First-principles data

- Sr2Au6Sn in Fm-3m, no. 225: PET-MAD-S 1.6 (machine-learned potential) (remark: without LO-TO splitting) highest zone-center phonon frequency 159 cm-1
- Cs2RbAsF6 in Fm-3m, no. 225: MS-PBEl formation energy -2.4 eV/atom
- AgRbLi2Te2 in P4mm, no. 99: ωB97X volume 30 Å³/atom
- NiCu6 in C2/m, -0.75% uniaxial strain along [010]: DFT (r2SCAN) longest distance from Ni to its first shell of neighbours 2.522 Å, mean transverse strain 0.261 %
- SrAg2Te2 in P-3m1: DFT (PBEsol) (remark: without LO-TO splitting) highest zone-center phonon frequency 131 cm-1
- Zr2Si (dizirconium silicide) in P-62m, no. 189: DFT (r2SCAN) density of states within about 0.2 eV of the Fermi level 0.637 states/eV per atom, energy relative to the P4/nmm structure -68.83 meV/atom
- NiPbF6 in R-3: hybrid DFT (HSE06) theoretical band gap 3.4 eV
- MnGe (manganese monogermanide) in P6/mmm, no. 191: AM05 net magnetic moment 1.0 μB/atom; vs experiment: MnGe (cubic B20 (FeSi type), P213): saturation moment per atom = 1 μB (ceramic, high-field magnetisation)
- Pb2ZrSnO6 in Pmm2, +1% biaxial strain in the (001) plane: DFT (PBEsol) (remark: doubtful) hole mass (harmonic mean over directions) 1.358 m_e
- C6H14N4O4S2 in P-1, no. 2, at 1 gigapascals: HSE06+D3 longest distance from O to its first shell of neighbours 1.437 Å, change in volume -7.647 %
- IrPt4Ag3 in P3m1, no. 156, +1.5% biaxial strain parallel to (0001), zero out-of-plane strain: DFT (r2SCAN) (remark: doubtful) largest spin moment on one atom 0.716 μB
- 3R-tantalum(IV) sulfide: SCAN density of states within about 0.2 eV of the Fermi level 0.751 states/eV per atom, mean Fermi velocity 2.686 10⁵ m/s